formula, symmetry, case, measured, theory, remark, result
B1 ScN, -, -, "ScN (Fm-3m): highest zone-centre phonon = 340.7 cm⁻¹ (film, spectroscopic ellipsometry)", DFT (LDA), without LO-TO splitting, ω_max(Γ) 317 cm^-1
Cr₃Mo₃Si₂, R32, -, -, DFT-PBEsol, -, formation energy -0.3 eV atom⁻¹
Y₂NP, R3̄m, +0.8% uniaxial deformation along [11̄00], -, DFT-PBEsol, -, lattice constant a 3.672 Å; c-axis length 18.48 Å; mass density 5.171 g/cc; mean nearest-neighbor separation 2.556 Å; minimum first-shell coordination distance d_min of Y 2.496 Å; first-shell Y bond distance (max.) 2.737 Å
W5Mo2, I4/mmm, -1.2% biaxial strain in the (001) plane, -, PET-MAD-S 1.6 (machine-learned potential), -, volume per atom 16 Å³ per atom
α-SnO, P4/nmm, -, -, PBEsol+D3(BJ), -, "near-Fermi-level density of states (DOS, window half-width ≈ 0.2 eV) 0.089 states/eV per atom"
RuPd2Ni3Si3, Amm2, +1.5% biaxial strain in the (001) plane, -, SevenNet-l3i5 (machine-learned potential), -, volume per atom 13 Å³ per atom
HgCd₄Se₅, I4̄m2, biaxially strained by +3% in the (100) plane, -, hybrid DFT (HSE06), -, theoretical band gap Eg 0.9 eV
Cs3BrI2, I4/mmm, -2.25% biaxial strain in the (001) plane, -, DFT-PBEsol, -, lattice constant a 5.199 Å; c-axis length 22.57 Å; mass density 3.987 g/cc; mean nearest-neighbor separation 3.658 Å; minimum first-shell coordination distance d_min of Br 3.636 Å; first-shell Br bond distance (max.) 3.676 Å
TiZrBa₂O₆, P4/mmm, biaxially strained by -2% in the (110) plane, -, PET-MAD-S 1.6 (machine-learned potential), -, volume per atom 13 Å³ per atom
KTlCr2F6, Fm-3m, -, -, AM05, -, total magnetic moment per atom 0.8 μB/atom
Cr3Si, Pm-3n, -, -, DFT-PBEsol, -, "near-Fermi-level density of states (DOS, window half-width ≈ 0.2 eV) 0.682 states/eV per atom"
gray tin (Sn), -, -, volume = 34.19 Å³/atom (diffraction), WC, -, volume per atom 35 Å³ per atom
TaTiC₂, R3̄m, biaxially strained by +0.5% in the (0001) plane, -, DFT (r2SCAN), -, "near-Fermi-level density of states (DOS, window half-width ≈ 0.2 eV) 0.279 states/eV per atom; Fermi velocity averaged over the Fermi surface 7.170 10⁵ m/s"
GaLuO₃, C2/m, -, -, MACE-MPA-0 (machine-learned potential), -, volume per atom 13 Å³ per atom
GeSi₄, Cm, biaxially strained by +1% in the (100) plane, -, PET-OMat-S (machine-learned potential), -, volume per atom 21 Å³ per atom
Bi₃SbSe₃Te₃, Cm, "under biaxial strain of +3% in the (001) plane, other dimensions fixed", -, DFT (r2SCAN), -, mean nearest-neighbor separation 2.954 Å; minimum first-shell coordination distance d_min of Se 2.853 Å; first-shell Se bond distance (max.) 3.192 Å
Zn₂SeTe, P4̄m2, biaxially strained by -0.5% in the (100) plane, -, DFT-PBEsol, -, c-axis length 5.805 Å; mass density 5.622 g/cc; mean nearest-neighbor separation 2.498 Å; minimum first-shell coordination distance d_min of Te 2.593 Å; first-shell Te bond distance (max.) 2.596 Å; strain along the (100) plane normal 0.375 %
Zn₃CdSe₄, P4̄3m, -, -, Stillinger-Weber (force field), -, bulk modulus B0 67 GPa
Sr₂TeO₅, C2/c, -, -, HSE06@PBE, -, theoretical smallest valence-to-conduction band gap at the same k-point 4.346 eV
YIrC2, Amm2, -, -, RPBE, -, "near-Fermi-level density of states (DOS, window half-width ≈ 0.2 eV) 0.239 states/eV per atom; Fermi velocity averaged over the Fermi surface 4.020 10⁵ m/s"
Heusler Ru₂MnSi, -, biaxially strained by +3% in the (001) plane, -, PET-OMat-S (machine-learned potential), -, volume per atom 13 Å³ per atom
SnSi3O8, Immm, -, -, r²SCAN+D3(BJ)-ATM, -, effective mass of electrons 0.37 m0
LiF, Fm3̄m, +0.5% uniaxial deformation along [001], -, DFT (r2SCAN), -, strain energy -0.110 meV per atom; uniaxial stress (tension positive) 0.602 GPa
Sc₄GaN₅, R3̄m, -, -, DFT-PBEsol, -, volume per atom 11 Å³ per atom